According to vdW-DF2, B1 RbI has an isotropic shear modulus of 5.59 GPa, an isotropic Young's modulus of 14.4 GPa, an isotropic Poisson's ratio of 0.292, an elastic constant C11 of 29.5 GPa, an elastic constant C12 of 2.6 GPa and an elastic constant C13 of 2.6 GPa. Experimentally, it has a shear modulus of 5.03 GPa, a Young's modulus of 13.04 GPa (NaCl structure, polycrystal, 298 K, Voigt-Reuss-Hill average of single-crystal constants, from single-crystal elastic constants), a Poisson's ratio of 0.304 (rock salt, 295 K, Hill average of measured single-crystal constants, ultrasonic pulse), a C11 of 25.73 GPa (300 K) and a C12 of 3.6 GPa (NaCl structure, single crystal, 4.2 K, adiabatic).
According to r2SCAN0, tetragonal WSi2 (I4/mmm) has an isotropic shear modulus of 230 GPa, an isotropic Young's modulus of 530 GPa, an isotropic Poisson's ratio of 0.153, an elastic constant C11 of 498 GPa, an elastic constant C12 of 126 GPa and an elastic constant C13 of 103 GPa. As measured, WSi2 (I4/mmm) has a shear modulus of 204 GPa, a Young's modulus of 468 GPa, a Poisson's ratio of 0.14, a C11 of 442.8 GPa, a C12 of 121.7 GPa and a C13 of 81 GPa.
At the r2SCAN+rVV10 level, beta-K2SO4-type Tl2SeO4 shows an isotropic shear modulus of 9.48 GPa, an isotropic Young's modulus of 25.9 GPa, an isotropic Poisson's ratio of 0.367, an elastic constant C11 of 53.3 GPa, an elastic constant C12 of 27.0 GPa and an elastic constant C13 of 20.5 GPa.
At the rev-vdW-DF2 level, rutile MgF2 shows an isotropic shear modulus of 51.1 GPa, an isotropic Young's modulus of 130 GPa, an isotropic Poisson's ratio of 0.274, an elastic constant C11 of 131 GPa, an elastic constant C12 of 86.7 GPa and an elastic constant C13 of 59.1 GPa. Experimentally, it has a shear modulus of 53.9 GPa, a Young's modulus of 138.5 GPa (tetragonal), a Poisson's ratio of 0.269, a C11 of 140.8 GPa (single crystal, 300 K), a C12 of 90 GPa (298 K, ultrasonic pulse superposition) and a C13 of 61.5 GPa (tetragonal, single crystal, 298 K).
According to r2SCAN+rVV10, hcp Tb (P63/mmc) has an isotropic shear modulus of 28.2 GPa, an isotropic Young's modulus of 68.9 GPa, an isotropic Poisson's ratio of 0.221, an elastic constant C11 of 82.2 GPa, an elastic constant C12 of 27.4 GPa and an elastic constant C13 of 16.5 GPa. When it is measured, the shear modulus is 22.8 GPa (low reliability), the Young's modulus is 58 GPa, the Poisson's ratio is 0.264, the C11 is 69.2 GPa (hexagonal, single crystal, 298 K), the C12 is 25 GPa (hexagonal, single crystal, 298 K) and the C13 is 21.79 GPa (α, close-packed hexagonal, single crystal, 300 K).
At the revPBE+D3 level, RhAs3 (Im-3) shows an isotropic shear modulus of 78.9 GPa, an isotropic Young's modulus of 197 GPa, an isotropic Poisson's ratio of 0.252, an elastic constant C11 of 248 GPa, an elastic constant C12 of 74.9 GPa and an elastic constant C13 of 74.9 GPa.
At the r2SCAN+D3 level, sylvite (KCl) shows an isotropic shear modulus of 10.9 GPa, an isotropic Young's modulus of 27.9 GPa, an isotropic Poisson's ratio of 0.276, an elastic constant C11 of 51.5 GPa, an elastic constant C12 of 5.4 GPa and an elastic constant C13 of 5.4 GPa. Experimentally, it has a shear modulus of 9.51 GPa (NaCl structure, polycrystal, 298 K, Voigt-Reuss-Hill average of single-crystal constants, from single-crystal elastic constants), a Young's modulus of 25 GPa (cubic, polycrystal, 293 K), a Poisson's ratio of 0.27 (sylvite), a C11 of 39.8 GPa (rock-salt, single crystal, 293 K) and a C12 of 6.9 GPa (cubic, single crystal, 298 K, adiabatic).
According to DFT-r2SCAN, NbSe3 (P21/m) has an isotropic shear modulus of 20.0 GPa, an isotropic Young's modulus of 49.4 GPa, an isotropic Poisson's ratio of 0.238, an elastic constant C11 of 31.7 GPa, an elastic constant C12 of 10.6 GPa and an elastic constant C13 of 16.4 GPa. Experimentally, NbSe3 (P21/m) has a Young's modulus of 250 GPa (298 K, along chain axis, vibrating reed).
According to vdW-DF3-opt2, WB4 (P63/mmc) has an isotropic shear modulus of 210 GPa, an isotropic Young's modulus of 510 GPa, an isotropic Poisson's ratio of 0.216, an elastic constant C11 of 560 GPa, an elastic constant C12 of 125 GPa and an elastic constant C13 of 106 GPa.
At the HSEsol level, O'3-NaNiO2 (C2/m) shows an isotropic shear modulus of 89.1 GPa, an isotropic Young's modulus of 220 GPa, an isotropic Poisson's ratio of 0.237, an elastic constant C11 of 240 GPa, an elastic constant C12 of 80.2 GPa and an elastic constant C13 of 62.4 GPa.
At the LAK level, RuO2 (Pa-3) shows an isotropic shear modulus of 141 GPa, an isotropic Young's modulus of 358 GPa, an isotropic Poisson's ratio of 0.269, an elastic constant C11 of 410 GPa, an elastic constant C12 of 182 GPa and an elastic constant C13 of 182 GPa.
At the revPBE+D3 level, spinel-type K2ZnC4N4 shows an isotropic shear modulus of 3.84 GPa, an isotropic Young's modulus of 10.6 GPa, an isotropic Poisson's ratio of 0.380, an elastic constant C11 of 22.7 GPa, an elastic constant C12 of 10.7 GPa and an elastic constant C13 of 10.7 GPa.
At the DFT-PBEsol level, Mo (Im-3m) shows an isotropic shear modulus of 127 GPa, an isotropic Young's modulus of 331 GPa, an isotropic Poisson's ratio of 0.304, an elastic constant C11 of 500 GPa, an elastic constant C12 of 173 GPa and an elastic constant C13 of 173 GPa. As measured, it has a shear modulus of 117 GPa (297 K), a Young's modulus of 329 GPa (bcc), a Poisson's ratio of 0.32 (isotropic), a C11 of 460 GPa (bcc, single crystal, 298 K) and a C12 of 176 GPa (bcc).
According to optB88-vdW, chalcopyrite ZnSnAs2 (I-42d) has an isotropic shear modulus of 30.1 GPa, an isotropic Young's modulus of 76.3 GPa, an isotropic Poisson's ratio of 0.265, an elastic constant C11 of 80.1 GPa, an elastic constant C12 of 41.4 GPa and an elastic constant C13 of 40.6 GPa. In the lab, it shows a Young's modulus of 97.7 GPa.
At the RPBE level, cubic Laves phase Al2Ce shows an isotropic shear modulus of 48.2 GPa, an isotropic Young's modulus of 117 GPa, an isotropic Poisson's ratio of 0.212, an elastic constant C11 of 144 GPa, an elastic constant C12 of 29.6 GPa and an elastic constant C13 of 29.6 GPa. Experiment gives it a Poisson's ratio of 0.168.
According to B3LYP, rock-salt CaTe (Fm-3m) has an isotropic shear modulus of 24.2 GPa, an isotropic Young's modulus of 59.4 GPa, an isotropic Poisson's ratio of 0.227, an elastic constant C11 of 76.7 GPa, an elastic constant C12 of 16.1 GPa and an elastic constant C13 of 16.1 GPa.